Computed values

Crystal, Symmetry, Functional, Remark, Average volume per atom [Å3/atom], measured
potassium magnesium zirconium sulfide K₂MgZrS₄, "P2/m, #10", DFT (r2SCAN), -, 23, -
Pb₆SeS₃Te₂, "C2, #5", DFT (PBEsol), -, 29, -
vanadium indium aluminum carbide V₄InAlC₂, "P-6m2, #187", r²SCAN+D3(BJ)-ATM, -, 12, -
Sr2CaZn9, C2/m, DFT (PBEsol), doubtful: it relaxed to a cell whose proportions differ from the given one's by over 8%, 19, -
Au2Ag3, C2/m, MACE-MPA-0 (machine-learned potential), -, 18, -
intermetallic Ru₂AlGa₃, "C2, #5", DFT (r2SCAN), -, 14, -
Cu₂GeSe₃ (copper germanium selenide), "Cc, #9", r²SCAN+D3(BJ)-ATM, -, 21, "volume = 21.48 Å³/atom (293 K, diffraction)"
LaTaN2O, P21/m, MACE-MPA-0 (machine-learned potential), -, 18, -
16H polytype of cadmium diiodide, "P6₃mc, #186", r²SCAN+D3(BJ), -, 36, volume = 35.47 Å³/atom (diffraction)
magnesium silver oxide MgAgO₂, "Cmmm, #65", MS0, -, 12, -
Nb₂SiSSe, "P3m1, #156", rev-vdW-DF2, -, 20, -
Nb3V3IrAu, R3, SOGGA, -, 15, -
Mg4SiGeO8, P3m1, DFT (LDA), -, 10, -
intermetallic Y₂ScHf₃Ir₆, "Immm, #71", MACE-MPA-0 (machine-learned potential), doubtful: it relaxed to a cell whose proportions differ from the given one's by over 8%, 18, -
InTeS₂, "R-3m, #166", PET-OMAD-S (machine-learned potential), -, 25, -
RbK₅AsBi, "P-6m2, #187", DFT (PBEsol), -, 41, -
intermetallic BaSrPt₂In₄, "P-1, #2", SevenNet-l3i5 (machine-learned potential), -, 26, -
BaZrO₃ (barium zirconium oxide), "I4/mcm, #140", DFT (PBEsol), -, 15, BaZrO3 (Pm-3m): volume = 14.73 Å³/atom (diffraction)
intermetallic MgTi₂Nb, "P4/mmm, #123", r²SCAN+SOC, -, 19, -
AgGaSTe, Cc, MACE-MPA-0 (machine-learned potential), -, 27, -
Nb4C2SiGe, P-6m2, DFT (PBEsol), -, 14, -
indium aluminum phosphide In₅AlP₆, "R3, #146", PET-OMAD-S (machine-learned potential), -, 24, -
intermetallic Sr₂Pd₂Ga, "C2/c, #15", DFT (r2SCAN), -, 24, -
intermetallic TiPt₃Ag₂, "P2/m, #10", EAM (force field), doubtful: it relaxed to a cell whose proportions differ from the given one's by over 8%, 16, -